Mg2H2SiO5 (space group Imm2) was studied in DFT (PBEsol), where its hole mass (harmonic mean over directions) equals 5.138 m_e. Within PET-OMat-S (machine-learned potential), Li2Ag4PtNi (space group #166) is found to have an energy of formation of -0.11 eV/atom. GeSi5 (space group #119) was studied in PET-OMat-S (machine-learned potential), where its bulk modulus equals 83 GPa. Within PET-OMat-S (machine-learned potential), HfWTi2O8 (space group #21) ((001) plane strained biaxially by +3%) is found to have an energy relative to the unstrained cell of 12.41 meV/atom and a mean in-plane stress, positive in tension of 5.197 GPa. Within r2SCAN meta-GGA, Rb4PCl (space group #187) (remark: doubtful: it includes the strain energy of another functional's geometry) is found to have an energy of formation of -0.86 eV/atom. Within DFT (PBE), Mn2SeSO8 (space group #38) (NSP calculation) is found to have a volume of 11.6 Å³/atom. Within DFT (PBEsol), rutile tungsten dioxide ((110) plane strained biaxially by -2%) is found to have a lattice constant a of 4.918 Å, a lattice constant c of 2.617 Å, a density of 11.33 g/cm³, a mean distance to the nearest neighbour of 1.943 Å, a shortest distance from O to its first shell of neighbours of 1.920 Å and a longest distance from O to its first shell of neighbours of 2.033 Å. Experimentally, unstrained WO2 (monoclinic, P21/c) has a density of 10.8 g/cm³ (298 K). Within DFT (PBE), TiO2 (titanium dioxide) (space group #152) is found to have a volume of 20.1 Å³/atom. Measurements on TiO2 (P42/mnm) find a volume of 10.41 Å³/atom (diffraction).